DFT results

We ran PBE on silicon nitride (space group I-43d, no. 220) (with the lattice vectors of Ge3N4) (remark: without LO-TO splitting) and found that its top zone-centre optical mode is 715 cm^-1. Experimentally, unstrained Si3N4 (P63/m) has a highest zone-centre phonon of 1047 cm⁻¹ (Raman).
When zinc germanium nitride (space group P3m1, no. 156) (+1.6% uniaxial deformation along [11-20]) is calculated with LDA (remark: without LO-TO splitting), the top zone-centre optical mode is 780 cm^-1. As measured, unstrained ZnGeN2 (Pna21) has a highest zone-centre phonon of 785.9 cm⁻¹ (single crystal, polarized micro-Raman).
We ran SevenNet-0 (machine-learned potential) on SnAl5 (space group C2/m) (remark: doubtful: it relaxed to a cell whose proportions differ from the given one's by over 8%; without LO-TO splitting) and found that its top zone-centre optical mode is 268 cm^-1.
When Pb2W (space group P6222, no. 180) (with the lattice vectors of WSn2) is calculated with MACE-MPA-0 (machine-learned potential) (remark: without LO-TO splitting), the top zone-centre optical mode is 171 cm^-1.
We ran GFN1-xTB (tight binding) on Al4As3Sb (space group Pmm2) (-2.4% biaxial strain in the (100) plane) (remark: without LO-TO splitting) and found that its top zone-centre optical mode is 380 cm^-1.
We ran WC on SSe2Sn4Te (space group Pmm2, no. 25) (remark: without LO-TO splitting) and found that its top zone-centre optical mode is 176 cm^-1.
We ran r2SCAN on ordered InAs0.5Sb0.5 (space group P3m1, no. 156) (under an applied pressure of 4.5 GPa) (remark: without LO-TO splitting) and found that its top zone-centre optical mode is 226 cm^-1.
When a sheet of NbSSe (+3% biaxial strain in its plane) is calculated with PET-OMat-S (machine-learned potential) (remark: without LO-TO splitting), the top zone-centre optical mode is 324 cm^-1.